We ran r2SCAN+rVV10 on Ge12Sb6NTe24 in Cm (no spin) and found that its volume is 29.4 Å³/atom.
When Co4NbZr(1 0 0) surface in F-43m is calculated with DFT (r2SCAN), the surface energy per unit area is 2.55 J/m^2.
When ScY3O6 in R-3 is calculated with an optimally tuned hybrid (PBE-based, with a spin-orbit correction), the calculated E_g^dir − E_g (optimally tuned hybrid) is 0.00 eV.
When CdHg3Mg8Se12 in P1 is calculated with HSEsol, the volume is 26.6 Å³/atom.
Measurements on Ir8Ca4P7 (P21/m) find a volume of 16.81 Å³/atom (diffraction). We ran DFT (r2SCAN) on Ir8Ca4P7 in P21/m and found that its volume is 16.8 Å³/atom.
We ran DFT (r2SCAN) on Ga4GeSi3O14 in P1 (no spin) and found that its volume is 11.3 Å³/atom.
When Tl_In in wurtzite indium(III) antimonide is calculated with the study of a defect (r2SCAN+rVV10, against HSE06's band edges), the ΔH_f of the defect at E_F = E_VBM + E_g/2 in its most favorable growth limit is 0.36 eV.
When S_i in HgMgSi2As4 in I-4 is calculated with the study of a defect (r2SCAN, against HSE06's band edges), the ΔH_f of the defect at E_F = E_VBM + E_g/2 in its most favorable growth limit is 2.84 eV and the interstitial formation energy at mid-gap (elemental reference) is 0.83 eV.
We ran the study of adsorption in HSE06+D4 (starting from r2SCAN's structures) on the (110) surface of CuTaO3 in C2/m and found that its CO adsorption energy (HSE06+D4) is -0.54 eV.
When SnZnTl2Te4 in I-42m is calculated with r2SCAN+rVV10, the formation energy is -0.37 eV/atom.
When ReMoV2(1 1 0) surface in Fm-3m is calculated with DFT (r2SCAN), the surface energy per unit area is 3.26 J/m^2.
When CdRh2O4 in Fd-3m is calculated with DFT (r2SCAN), the crystallographic density D_x is 7.46 g/cm^3, the energy above the convex hull of competing phases is -53 meV/atom and the energy of cohesion is 4.36 eV/atom.
When ordered Hf0.75Ti0.25N in R-3m is calculated with DFT (r2SCAN), the crystallographic density D_x is 11.97 g/cm^3, the energy above the convex hull of competing phases is 43 meV/atom, the energy of cohesion is 7.29 eV/atom and the DOS at the Fermi level is 0.32 per eV per atom.
We ran an estimate of Ce³⁺'s light (r2SCAN+U ΔSCF and a learned potential's force constants) on ferroelectric barium monoaluminate (remark: in a strongly distorted host) and found that its estimated Ce³⁺ Stokes shift is 0.17 eV and its estimated FWHM of each of the two Ce³⁺ emission bands at 300 K is 166 meV.
When Lu4AsS3 in I4/mmm is calculated with r2SCAN+rVV10, the crystallographic density D_x is 9.05 g/cm^3, the energy above the convex hull of competing phases is 0 meV/atom, the energy of cohesion is 5.87 eV/atom and the DOS at the Fermi level is 0.35 per eV per atom.
When Bi2Te3 (R-3m) is measured, the smallest direct gap is 0.18 eV. When bismuth(III) telluride in C2/m is calculated with evGW0 from r2SCAN, the lowest direct quasiparticle bandgap at the evGW₀ level is 0.72 eV.
We ran DFT (r2SCAN) on scandium monofluoride in R-3m and found that its maximum local magnetic moment is 0.52 Bohr magnetons, its J_s is 0.00 T, its unsigned degree of spin polarisation at E_F is 0.00 % and its magnetic energy difference ΔE = E_other − E_FM (lowest-energy other order) is -5.2 meV per magnetic atom.
When barium metaniobate in Pbam is calculated with DFT (r2SCAN), the formation energy is -3.12 eV/atom.
We ran hybrid DFT (HSE06) on Ga4MnO8 in C2/m and found that its calculated direct band gap is 3.54 eV.
When La4AgO7 in C2/m is calculated with hybrid DFT (HSE06), the formation energy is -2.92 eV/atom.
We ran DFT (r2SCAN) on SnPtZr6 in Pm-3 and found that its crystallographic density D_x is 8.47 g/cm^3, its energy above the convex hull of competing phases is 22 meV/atom, its energy of cohesion is 5.89 eV/atom and its DOS at the Fermi level is 1.08 per eV per atom.
We ran r2SCAN+rVV10 on Gd4Sb3(1 0 0) surface in I-43d and found that its surface energy per unit area is 1.10 J/m^2.
When NaWO2(AsO4) in Pna21 is calculated with hybrid DFT (HSE06), the calculated E_gap is 4.76 eV.
When Zn_i in Hg2Ge2AsP3 in C2 is calculated with a hydrogen-like model (on r2SCAN's band mass) (remark: a hydrogen-like estimate), the E_C − E_D is 0.00 eV and the depth ΔE of the deepest defect level from the closer of E_c and E_v is 0.01 eV.